DFT results

| Crystal | Space group | Case | experiment | Method | Computed band gap [eV] |
|---|---|---|---|---|---|
| Co2CuIn2 | I4/mmm, tetragonal | [100] axis strained uniaxially by +1.2% | - | DFT (r2SCAN) | 0.0 |
| MoCo3B2 | P6/mmm | - | - | DFT (r2SCAN) | 0.0 |
| WSSe | R3m, rhombohedral | - | WSSe (P3m1): optical gap = 1.9 eV (film, 1 layer, 0 K, photoluminescence) | r2SCAN+D3(BJ) | 1.0 |
| YLuSi2 | Amm2 | - | - | r2SCAN+D3(BJ) | 0.0 |